DFT results

At the r2SCAN meta-GGA level, PtIr2Cu in P4/mmm, No. 123 shows a volume per atom of 14 Å3/atom.

At the DFT-LDA level, K in Im-3m (-2% biaxial strain in the (001) plane) shows a volume per atom of 58 Å3/atom. Experimentally, unstrained K (Im-3m) has a volume of 75.62 Å³/atom (diffraction).